* Dy2Rh6B in Fm-3m, cubic, (111) face: r²SCAN work function φ 4.28 eV
* Zr3C2N in P-3m1, trigonal, (10-12) face: r²SCAN work function φ 3.05 eV
* ScTeSe4 in C2/m, (20-1) surface: rev-vdW-DF2 work function φ 5.09 eV
* Co3Ga2Ge2 in R-3m, rhombohedral, (01-12) face, ISPIN = 1: r²SCAN+rVV10 work function φ 4.70 eV
* HfBeBi in Cmcm, (010) surface: r²SCAN+rVV10 work function φ 4.23 eV
* MnNi5 in Cmmm, orthorhombic, (151) face: r²SCAN work function φ 4.51 eV
* δ-AuSn, (11-22) face: RPBE work function φ 4.20 eV
* Mn3N in P6322, hexagonal, (11-22) face: r²SCAN work function φ 3.67 eV
* Zr3Ge2 in P4/mbm, tetragonal, (201) face: r²SCAN+rVV10 work function φ 4.08 eV
* Fe3Co4Ge2 in P-3m1, trigonal, (01-13) face: r²SCAN work function φ 4.74 eV
* tetragonal pentavanadium trisilicide, (112) face: PBEsol work function φ 4.05 eV
* MgPtSi in Pnma, orthorhombic, (101) face: r²SCAN work function φ 3.84 eV
* Ti3H2 in Immm, orthorhombic, (012) face: r²SCAN work function φ 4.00 eV
* Ca5Ni2Sb in I4/mcm, (112) surface, no spin: r²SCAN work function φ 2.54 eV
* ZnZr6N3 in P21/m, monoclinic, (20-1) face: r²SCAN work function φ 3.96 eV
* FeNbSe3 in P21/m, monoclinic, (100) face: r²SCAN+rVV10 work function φ 5.41 eV
* ordered Na0.75Li0.25 in Immm, orthorhombic, (112) face: r²SCAN work function φ 2.86 eV
* titanium tritelluride in P21/m, monoclinic, (10-1) face: r²SCAN+rVV10 work function φ 4.59 eV
* Ni31Si12 in P321, trigonal, (01-12) face, ISPIN = 1: r²SCAN work function φ 4.81 eV
* La2In3Sn3 in Pmmm, orthorhombic, (112) face: r²SCAN work function φ 3.72 eV
* ordered FeGa0.2Al0.8 in P4/mmm, tetragonal, (001) face: r²SCAN work function φ 4.43 eV
* Hf3N in R-3c, rhombohedral, (10-10) face: r²SCAN work function φ 3.20 eV
* rock-salt indium(II) selenide in Fm-3m, cubic, (331) face: r²SCAN work function φ 4.23 eV [lab value: InSe (R3m): work function = 4.5 eV ((001) face, XPS secondary-electron cutoff)]
* C11b Zr2Pd, (001) face: r²SCAN work function φ 4.27 eV